Calculations on BaCaHf2O6 [Amm2] with SevenNet-l3i5 (machine-learned potential) yield a volume of 14.4 Å³/atom.
Calculations on Ag2MgS2SeSiTe [Cc] with PET-OMat-S (machine-learned potential) yield a volume of 27.5 Å³/atom.
With PET-MAD-S 1.6 (machine-learned potential), we obtain for Cd3Hg5Te8 [R3m] a volume of 35.4 Å³/atom.
With r²SCAN, we obtain for Rh5Ti [Cmmm] a volume of 14.0 Å³/atom.
Calculations on titanium monoboride [Pnma] (uniaxially strained by +3% along [100]) with r2SCAN+rVV10 yield a volume of 10.7 Å³/atom. Measurements on unstrained TiB (Pnma) find a volume of 10.67 Å³/atom (diffraction).
With r2SCAN+D3(BJ), we obtain for S6Se4Sn4V [P3m1] a volume of 23.2 Å³/atom.
With r²SCAN, we obtain for AgAlGeO4 [I-4] (I-4-type order, 33% pairs of dissimilar atoms) a volume of 14.3 Å³/atom.
Calculations on AuHf2Pt3Zr2 [Fmm2] with PET-MAD-S 1.6 (machine-learned potential) yield a volume of 19.2 Å³/atom.
With GGA-PBEsol, we obtain for FeMnNi4Pt2 [Pmm2] (under biaxial strain of -1.6% in the (001) plane) a volume of 11.9 Å³/atom.
With r²SCAN, we obtain for AlNb2O8V [Cm] (AFM stacking of FM (010) layers) a volume of 12.3 Å³/atom.
With PET-OMat-S (machine-learned potential), we obtain for MnPt7 [I4/mmm] (uniaxially strained by +1.5% along [110]) a volume of 15.4 Å³/atom.
With rVV10, we obtain for Xe [Fm-3m] (remark: doubtful: two programs disagree under rVV10) a volume of 54.4 Å³/atom.
With SevenNet-l3i5 (machine-learned potential), we obtain for Cl5CsFTcTl [P42mc] a volume of 30.1 Å³/atom.
Calculations on Ge2PbSSe2 [Imm2] (under 4 GPa pressure) with LDA yield a volume of 21.3 Å³/atom.
With rVV10, we obtain for carbon dioxide [P42/mnm] (remark: doubtful: two programs disagree under rVV10) a volume of 13.6 Å³/atom. Experiment gives CO2 (Pa-3) a volume of 14.82 Å³/atom (150 K, diffraction).
Calculations on Ta4Ru [I4/m] with PET-OMat-S (machine-learned potential) yield a volume of 17.3 Å³/atom.
Calculations on Ta2TiW8 [C2/m] with r²SCAN yield a volume of 16.2 Å³/atom.
Calculations on Co2ErZr [Fm-3m] (under biaxial strain of -3% in the (110) plane) with MACE-MPA-0 (machine-learned potential) yield a volume of 16.7 Å³/atom.
With LDA, we obtain for B2 LaMg [Pm-3m] a volume of 28.8 Å³/atom. When it is measured, the volume is 31.29 Å³/atom (diffraction).
With r2SCAN+D3(BJ), we obtain for HfZr3Se12 [Cm] (+1.5% uniaxial strain along [010]) a volume of 24.1 Å³/atom.
Calculations on C6F6 [P21/c] with rVV10 yield a volume of 11.7 Å³/atom. In the lab, C6F6 (I41/a) shows a volume of 12.62 Å³/atom (125 K, diffraction).
Calculations on TaPd [P4/nmm] with LDA yield a volume of 15.7 Å³/atom.
Calculations on CuGa3Sc2 [P3m1] with HSE yield a volume of 17.4 Å³/atom.
With HSE06+D3, we obtain for Ga2InSe2Te [P3m1] (under biaxial strain of -1% in the (0001) plane) a volume of 28.2 Å³/atom.